hexagonal Ni12P7Tm2 (space group P-6, no. 174) by PBE -> lattice constant a 9.006 Å, lattice constant c 3.663 Å; vs experimental value: a = 9.058, c = 3.664 Å (single crystal, single-crystal X-ray diffraction)
trigonal MoN2Ti (space group P3m1, no. 156) by PW91 (remark: doubtful: it includes the strain energy of another functional's geometry) -> energy of formation -1.20 eV/atom
rock-salt indium antimonide, +1.5% equibiaxial strain in (001) by r²SCAN -> computed band gap 0.00 eV; vs experimental value: unstrained InSb (zincblende, F-43m): band gap 0.18 eV (298 K)
monoclinic MnPSe3 (manganese phosphorus triselenide) (space group C2/m, no. 12) by r2SCAN0 -> computed smallest direct gap 3.035 eV, largest spin moment on one atom 4.508 μB; vs experimental value: MnPSe3 (R-3): optical gap 2.5 eV, ordered moment 4.67 μB (for Mn, give or take 0.15, at 15 K, by neutron total scattering, on a powder)
zinc-blende gallium arsenide (space group F-43m, no. 216), shear strain of +4.5% between the [110] and [001] directions by PBE+D3 -> energy relative to the unstrained cell 7.745 meV/atom, shear stress 2.325 GPa
tetragonal LaPdSb2 (space group P4/nmm, no. 129) by PET-OMat-S (machine-learned potential) -> shear modulus (Hill average) 24.85 GPa, Young's modulus (Hill average) 65.72 GPa, elastic constant C11 102.8 GPa, elastic constant C12 35.79 GPa, elastic constant C13 46.84 GPa, elastic constant C33 89.58 GPa
orthorhombic MoS8W3 (space group Imm2, no. 44), -2% strain applied along the [100] axis by GFN1-xTB (tight binding) (remark: doubtful) -> mean electron mass 1.20 m_e
trigonal AlN2Sc (space group P3m1, no. 156), under 10 GPa pressure by PBEsol (remark: doubtful) -> static permittivity 50.5